Simulation summary

Calculations on CsCl-type LiPd with SevenNet-l3i5 (machine-learned potential) yield a vL (polycrystal) of 3.539 km s⁻¹, a transverse sound velocity vt of the polycrystalline aggregate of 1.682 km s⁻¹ and a Debye temperature derived from elastic moduli of 236.5 K.
In experiments on FeSb3 (skutterudite, Im-3), the Debye temperature is 245 K (film, from elastic constants, nuclear inelastic scattering). Calculations on skutterudite FeSb₃ with SevenNet-0 (machine-learned potential) yield a vL (polycrystal) of 3.791 km s⁻¹, a transverse sound velocity vt of the polycrystalline aggregate of 1.641 km s⁻¹ and a Debye temperature derived from elastic moduli of 191.8 K.
With SevenNet-0 (machine-learned potential), we obtain for FeIrMn₂ (Fm-3m, #225) a vL (polycrystal) of 4.695 km s⁻¹, a transverse sound velocity vt of the polycrystalline aggregate of 1.925 km s⁻¹ and a Debye temperature derived from elastic moduli of 276.1 K.
When C (diamond, Fd-3m) is measured, the longitudinal speed of sound is 18 km/s (293 K), the transverse speed of sound is 12.8 km/s and the Debye temperature is 2230 K. With GFN1-xTB (tight binding), we obtain for lonsdaleite (C) a vL (polycrystal) of 18.43 km s⁻¹, a transverse sound velocity vt of the polycrystalline aggregate of 11.98 km s⁻¹ and a Debye temperature derived from elastic moduli of 2206 K.
As measured, unstrained HfN (B1, Fm-3m) has a Debye temperature of 421 K (calorimetric, computed per mole of metal atoms only, low-temperature specific heat). Calculations on HfN (Fm-3m, #225) (cell parameters taken from TiN) with PET-OMat-S (machine-learned potential) yield a vL (polycrystal) of 7.229 km s⁻¹, a transverse sound velocity vt of the polycrystalline aggregate of 3.416 km s⁻¹ and a Debye temperature derived from elastic moduli of 538.0 K.
As measured, SnTe (Fm-3m) has a longitudinal speed of sound of 3.23 km/s (298 K), a transverse speed of sound of 1838 m/s and a Debye temperature of 130 K (approximate). Calculations on rock-salt SnTe with SevenNet-0 (machine-learned potential) yield a vL (polycrystal) of 3.620 km s⁻¹, a transverse sound velocity vt of the polycrystalline aggregate of 2.064 km s⁻¹ and a Debye temperature derived from elastic moduli of 213.2 K.
Calculations on CdCoO2 (P-4m2) with DFT (PBE) (remark: not the ground state) yield a vL (polycrystal) of 4.699 km s⁻¹, a transverse sound velocity vt of the polycrystalline aggregate of 1.549 km s⁻¹ and a Debye temperature derived from elastic moduli of 218.1 K.
With DFT (PBEsol), we obtain for SnGe (P63mc) a vL (polycrystal) of 4.133 km s⁻¹, a transverse sound velocity vt of the polycrystalline aggregate of 2.382 km s⁻¹ and a Debye temperature derived from elastic moduli of 257.8 K.
In the lab, Mg2Ge (Fm-3m) shows a Debye temperature of 488 K (calorimetric, specific heat). With DFT (PBEsol), we obtain for cubic Mg₂Ge a vL (polycrystal) of 5.934 km s⁻¹, a transverse sound velocity vt of the polycrystalline aggregate of 3.707 km s⁻¹ and a Debye temperature derived from elastic moduli of 437.6 K.
With PET-OMat-S (machine-learned potential), we obtain for HgGaAl₄Se₈ (F-43m, #216) a vL (polycrystal) of 4.093 km s⁻¹, a transverse sound velocity vt of the polycrystalline aggregate of 2.057 km s⁻¹ and a Debye temperature derived from elastic moduli of 239.7 K.
With DFT (PBEsol), we obtain for In₇P₆As (Cm, #8) a vL (polycrystal) of 4.673 km s⁻¹, a transverse sound velocity vt of the polycrystalline aggregate of 2.533 km s⁻¹ and a Debye temperature derived from elastic moduli of 284.9 K.
With optB88-vdW, we obtain for 2H-SiGe a vL (polycrystal) of 6.205 km s⁻¹, a transverse sound velocity vt of the polycrystalline aggregate of 3.839 km s⁻¹ and a Debye temperature derived from elastic moduli of 448.7 K.
Calculations on Al₃PAs₂ (Imm2, #44) with DFT (LDA) yield a vL (polycrystal) of 6.423 km s⁻¹, a transverse sound velocity vt of the polycrystalline aggregate of 3.653 km s⁻¹ and a Debye temperature derived from elastic moduli of 434.7 K.
Calculations on CoMgAl4O8 (F-43m) with rigid-ion Morse (force field) yield a vL (polycrystal) of 8.879 km s⁻¹, a transverse sound velocity vt of the polycrystalline aggregate of 4.500 km s⁻¹ and a Debye temperature derived from elastic moduli of 712.0 K.
Calculations on Ca3TaO4 (Pm-3m) (on the lattice of Ca3VO4) with PET-OMat-S (machine-learned potential) yield a vL (polycrystal) of 5.462 km s⁻¹, a transverse sound velocity vt of the polycrystalline aggregate of 3.240 km s⁻¹ and a Debye temperature derived from elastic moduli of 451.4 K.
Calculations on Hf₂SiN₄ (Fd-3m, #227) (cell parameters taken from Ge₂SiN₄) with MACE-MPA-0 (machine-learned potential) yield a vL (polycrystal) of 8.054 km s⁻¹, a transverse sound velocity vt of the polycrystalline aggregate of 3.661 km s⁻¹ and a Debye temperature derived from elastic moduli of 578.2 K.
Calculations on CsCl-type LiHg (Pm-3m) with PET-OMAD-S (machine-learned potential) yield a vL (polycrystal) of 2.450 km s⁻¹, a transverse sound velocity vt of the polycrystalline aggregate of 1.293 km s⁻¹ and a Debye temperature derived from elastic moduli of 166.7 K.
As measured, Co (Fm-3m) has a Debye temperature of 410 K (cubic). As measured, Co (P63/mmc) has a transverse speed of sound of 3.1 km/s (293 K). As measured, Co (hcp, P63/mmc) has a longitudinal speed of sound of 5798 m/s (polycrystal). Calculations on β-Co with CHGNet 0.3.0 (machine-learned potential) yield a vL (polycrystal) of 4.472 km s⁻¹, a transverse sound velocity vt of the polycrystalline aggregate of 2.244 km s⁻¹ and a Debye temperature derived from elastic moduli of 339.4 K.
With PET-OMat-S (machine-learned potential), we obtain for SrCaRu2O6 (Fm-3m) a vL (polycrystal) of 6.274 km s⁻¹, a transverse sound velocity vt of the polycrystalline aggregate of 3.077 km s⁻¹ and a Debye temperature derived from elastic moduli of 446.2 K.
Calculations on half-Heusler LiZnP (cell parameters taken from LiZnAs) with MACE-MPA-0 (machine-learned potential) yield a vL (polycrystal) of 4.962 km s⁻¹, a transverse sound velocity vt of the polycrystalline aggregate of 3.078 km s⁻¹ and a Debye temperature derived from elastic moduli of 386.3 K.
Calculations on Mo₂MnSi (Fm-3m, #225) with MACE-MPA-0 (machine-learned potential) (remark: not the ground state) yield a vL (polycrystal) of 5.663 km s⁻¹, a transverse sound velocity vt of the polycrystalline aggregate of 2.262 km s⁻¹ and a Debye temperature derived from elastic moduli of 321.2 K.
Experiment gives Au (Fm-3m) a longitudinal speed of sound of 3.24 km/s (polycrystal, 295 K), a transverse speed of sound of 1.2 km/s (polycrystal, 295 K) and a Debye temperature of 170 K (fcc). With SevenNet-0 (machine-learned potential), we obtain for Au (Fm-3m, #225) a vL (polycrystal) of 2.840 km s⁻¹, a transverse sound velocity vt of the polycrystalline aggregate of 0.665 km s⁻¹ and a Debye temperature derived from elastic moduli of 86.06 K.
With DFT (PBEsol), we obtain for Ca₃GeS (Pnma, #62) a vL (polycrystal) of 5.135 km s⁻¹, a transverse sound velocity vt of the polycrystalline aggregate of 2.831 km s⁻¹ and a Debye temperature derived from elastic moduli of 313.6 K.
Experimentally, Ge (Fd-3m) has a longitudinal speed of sound of 5400 m/s (low frequency) and a transverse speed of sound of 3.26 km/s. Experimentally, Ge (diamond, Fd-3m) has a Debye temperature of 360 K (mean value). Calculations on simple cubic Ge (Pm-3m, #221) with MACE-MPA-0 (machine-learned potential) yield a vL (polycrystal) of 4.059 km s⁻¹, a transverse sound velocity vt of the polycrystalline aggregate of 2.131 km s⁻¹ and a Debye temperature derived from elastic moduli of 261.7 K.